{"compound": "Ni7Hf3(10-1) slab", "space_group": "P-1", "system": "no spin", "method": "r²SCAN", "surface energy [J/m²]": 2.40}
{"compound": "BaSrO4", "space_group": "C2/m", "method": "r2SCAN0", "theoretical least direct gap [eV]": 5.30, "density [g/cm³]": 5.27, "energy above competing phases [meV/atom]": 37}
{"compound": "Zr2Y2N3", "space_group": "C2/m", "system": "phosphorus interstitial", "method": "r²SCAN", "binding energy of one added P atom [eV]": 1.67, "volume that one added P atom takes up [Å³]": 10.6, "change of the cell's net moment with one P atom added [μB]": 0.00}
{"compound": "LaAlSi", "space_group": "I41md", "system": "(110) surface", "method": "r²SCAN", "work function [eV]": 3.62}
{"compound": "Ga2Ni3Tm", "space_group": "P6/mmm", "method": "r²SCAN", "shear modulus [GPa]": 71, "Young's modulus [GPa]": 182}
{"compound": "Mn3Ge", "space_group": "Cmcm", "method": "r²SCAN", "energy of formation [eV per atom]": -0.12}
{"compound": "B3 AlSb(110) slab", "method": "r²SCAN", "adsorption energy of whole CH4 in r2SCAN [eV]": -0.08}
{"compound": "Cu4SrF12", "space_group": "C2/m", "method": "r2SCAN+U", "theoretical band gap [eV]": 1.01}
{"compound": "GaZn2Ca3(010) slab", "space_group": "C2/c", "method": "r²SCAN", "work function [eV]": 2.60}
{"compound": "Ba3SrCr4P8O32", "space_group": "C2/m", "method": "r2SCAN+U", "volume [Å³ per atom]": 13.0}
{"compound": "Nb3AgO8", "space_group": "P21/c", "method": "r²SCAN", "volume [Å³ per atom]": 12.6, "lab value": "Nb3AgO8 (Ibam): volume = 11.16 Å³/atom (diffraction)"}
{"compound": "Ga3NiV12", "space_group": "Pmmm", "method": "r²SCAN", "density [g/cm³]": 6.87, "energy above competing phases [meV/atom]": 34, "cohesive energy [eV/atom]": 4.54, "states at Fermi level [per eV per atom]": 1.08}
{"compound": "stannite CdAg2GeSe4", "space_group": "I-42m", "system": "neutral missing silver atom", "method": "r2SCAN+rVV10", "change of the net moment by a vacancy [μB]": 0.00}
{"compound": "Bi3Ag(101) slab", "space_group": "Imm2", "method": "r2SCAN+rVV10", "remark": "perhaps lowered by a distortion", "surface energy [J/m²]": 0.50}
{"compound": "Mg4MnTe4Se", "space_group": "I-4", "system": "neutral Mn vacancy", "method": "r2SCAN+rVV10", "change of the net moment by a vacancy [μB]": 3}
{"compound": "CoLa3", "space_group": "Pnma", "method": "r²SCAN", "bulk modulus [GPa]": 31}
{"compound": "monoclinic Ag2CO3", "method": "the study of doping limits (r2SCAN+rVV10, against HSE06's band edges)", "n-type doping limit below the conduction-band bottom [eV]": 0.46, "p-type doping limit above the valence-band top [eV]": -1.11}
{"compound": "LiCaN", "space_group": "Pnma", "method": "HSE06", "theoretical least direct gap [eV]": 2.43}
{"compound": "SnY2I2", "space_group": "R-3m", "method": "HSE06", "theoretical least direct gap [eV]": 0.89}
{"compound": "TiSi2-type TiGe2(311) slab", "method": "r²SCAN", "adsorption energy of whole H2O in r2SCAN [eV]": -1.05}
{"compound": "Ti3ScC4", "space_group": "Pm-3m", "method": "r²SCAN", "energy of formation [eV per atom]": -0.77}
{"compound": "SnNi2LaSb(112) slab", "space_group": "P4/nmm", "system": "no spin", "method": "r²SCAN", "surface energy [J/m²]": 1.05}
{"compound": "Ho5SiS4", "space_group": "I4/m", "method": "RPBE", "adsorption energy of N by RPBE [eV]": -0.35}
{"compound": "MnGa2", "space_group": "P4/mmm", "method": "GGA-PBEsol", "bulk modulus [GPa]": 118}
{"compound": "Ni2Hg2OF6", "space_group": "Fd-3m", "method": "HSE06", "theoretical band gap [eV]": 2.14}
{"compound": "ScSbS3", "space_group": "R-3m", "method": "r2SCAN+D4", "density [g/cm³]": 3.78, "energy above competing phases [meV/atom]": 91}
{"compound": "Th2HgPb5", "space_group": "Pbam", "method": "r²SCAN", "net moment [μB per atom]": 0.00}
{"compound": "ScSe2S", "space_group": "Cmcm", "method": "r2SCAN+rVV10", "net moment [μB per atom]": 0.00}
{"compound": "Zn3TeSe2", "space_group": "Cc", "method": "G₀W₀@r2SCAN (with r2SCAN's spin-orbit coupling added)", "theoretical least direct gap by G0W0 with spin-orbit coupling [eV]": 2.39, "theoretical excess of the least direct gap over the band gap by G0W0 with spin-orbit coupling [eV]": 0.00}
{"compound": "ReW2Ti(110) slab", "space_group": "Immm", "method": "r²SCAN", "surface energy [J/m²]": 3.50}
{"compound": "alpha-SrCN2(100) slab", "method": "the study of adsorption in HSE06 (starting from r2SCAN's structures)", "adsorption energy of H by HSE06 [eV]": 1.46}
{"compound": "InKTe2", "space_group": "I-42d", "method": "r2SCAN+rVV10", "theoretical band gap [eV]": 1.52}